DFT results

Ta6C5 (space group C2/m), on the lattice of W6C5 / SCAN / density of states within about 0.4 eV of the Fermi level 0.275 states/eV per atom
Sn2SSe3 (space group C2) / LAK / mean electron mass 0.26 electron masses
In4Ga4S3Se5 (space group P3m1) / PET-OMat-S+D3(BJ) (machine-learned potential) (remark: without LO-TO splitting) / top optical phonon 303 cm⁻¹
Hf2ZrO6 (space group Immm) / HSE06@PBE / calculated band gap 5.49 eV
Ce2CdHgO6 (space group R32), +2.4% biaxial strain in the (11-20) plane / PBEsol / energy relative to the unstrained cell 6.958 meV/atom / mean in-plane stress, positive in tension 3.227 GPa
TaNbCN (space group P3m1), +1% biaxial strain in the (0001) plane / PET-OMat-S (machine-learned potential) / energy relative to the unstrained cell 4.034 meV/atom / mean in-plane stress, positive in tension 5.726 GPa
fluorite calcium difluoride / r2SCAN / calculated smallest direct gap 8.279 eV [experiment: smallest direct gap = 12.1 eV (far-UV reflectance)]
PtNiCu3 (space group R3m), +1% biaxial strain in the (0001) plane / PBEsol / volume 12.3 Å³ per atom
trigonal tellurium / vdW-DF-cx / lowest optical phonon at the zone centre (negative if imaginary) 80.30 cm⁻¹
HfTa (space group P4/mmm), on the lattice of NbTa / MACE-MPA-0 (machine-learned potential) (remark: without LO-TO splitting) / top optical phonon 111 cm⁻¹
HfZr2Se6 (space group C2/m), +0.8% uniaxial strain along [100] / PBE+D3(BJ) / volume 24.5 Å³ per atom
NbWS2Se2, ultrathin sheet / r2SCAN / density of states within about 0.2 eV of the Fermi level 0.467 states/eV per atom